DFT results

formula; symmetry; case; method; remark; result; experimental value
ZnGaPS; R3m; Ag on Zn's site; the study of a defect (r²SCAN, against HSE06's band edges, with one trapped carrier's self-interaction removed); -; formation energy of the defect with the Fermi level at mid-gap, under growth conditions that favour it 0.08 eV; -
Ba₈Zr₇TiO₂₄; Pm3̄m, No. 221; -; r²SCAN0; -; magnetization M 0.0 μB/atom; -
SrCaLaBiO6; Pc; -; DFT (r2SCAN); -; magnetization M 0.0 μB/atom; -
Zn₂GeO₄; Pnma, No. 62; -; r²SCAN+rVV10; -; "modulus of elasticity in shear 30 GPa; elastic modulus 78 GPa"; -
K2NaInSb2; Cmce; -; hybrid DFT (HSE06); -; "calculated minimum direct band gap 1.19 eV; calculated band-gap energy (incl. SOC) 1.02 eV; D_calc 3.72 g/cm^3; formation energy ΔEcp relative to the most competing phases -60 meV atom⁻¹"; K2NaInSb2 (phase not stated): density 3.784 g/cm³ (calculated from X-ray cell)
ScAsTe; Pnma, No. 62; -; hybrid DFT (HSE06); -; calculated band gap 0.5 eV; -
Ag₃InF₆; P2₁/c, No. 14; -; DFT (r2SCAN); -; ion-clamped dielectric constant (r²SCAN) 2.96; -
MnNi2; I41/amd; (100) surface; DFT (r2SCAN); -; E_vac − EF 4.4 eV; -
C₂H₂N₆; P2₁/c, No. 14; -; DD-r²SCANH; -; calculated band gap 5.9 eV; -
Sr₇Cu₁₆CrO₂₄; Cm, No. 8; -; DFT (r2SCAN); -; average volume per atom 13 Å³ per atom; -
CaAl2Si2-type BaCd₂As₂; P3̄m1, No. 164; -; DFT (r2SCAN); -; incompressibility 50 GPa; -
LiNd₂RuO₆; P2₁/c, No. 14; -; DFT (r2SCAN); 4f moments left out; magnetization M 0.0 μB/atom; -
VOs; Pm-3m; -; DFT (r2SCAN); -; average volume per atom 14 Å³ per atom; -
In2W3O12; Pbcn; -; DFT (PBEsol); -; average volume per atom 19 Å³ per atom; volume 18.38 Å³/atom (diffraction)
(111) Mg₃TiNi₂ surface; Fd3̄m, No. 227; no spin; DFT (r2SCAN); -; surface energy σ 1.4 J/m²; -
PtB; R3̄m, No. 166; dilute limit of Tc doping; DFT (r2SCAN); -; "E_sol(Tc_Pt) 0.33 eV; solution energy of Tc on the Pt site at saturation 1.75 eV; volume change per Tc atom substituting for Pt -1.2 Å3; binding energy E_bind of the Tc–vacancy pair (Tc on the Pt sublattice) 0.07 eV"; -
Zr6Nb30C24S; Cm; no spin; DFT (r2SCAN); -; average volume per atom 13 Å³ per atom; -
Ba₅MgIr₄O₁₈; P1, No. 1; -; DFT (r2SCAN); -; incompressibility 35 GPa; -
ScBr; R3̄m, No. 166; -; r²SCAN+D4; -; calculated band gap 0.0 eV; -
BaRhHf7O16; P1; (2-12) surface; DFT (r2SCAN); may be polar; surface energy σ 1.1 J/m²; -
CaPdCu; Pnma, No. 62; -; DFT (r2SCAN); -; "D_calc 6.12 g/cm^3; formation energy ΔEcp relative to the most competing phases 67 meV atom⁻¹; cohesive energy per atom 3.78 eV/atom; D(EF) 0.33 per eV per atom"; -
GeSiTe₃; P2₁/c, No. 14; -; hybrid DFT (HSE06); -; calculated band gap 1.7 eV; -
Ba₃Pd₂Bi₃; Cmcm, No. 63; -; r²SCAN+rVV10; -; average volume per atom 31 Å³ per atom; -
PrPt₂Zn₄; P4₂/mnm, No. 136; -; DFT (r2SCAN); 4f levels left out; calculated band gap 0.0 eV; -